Tm3ScTe6 (C2/m)
functional: the Hubbard-I limit (on PBEsol, with multiplets scaled to measurement)
Hubbard-I f-ion valence: 3
energy to transfer an electron from the valence band to the f shell (Hubbard-I): 2.2 eV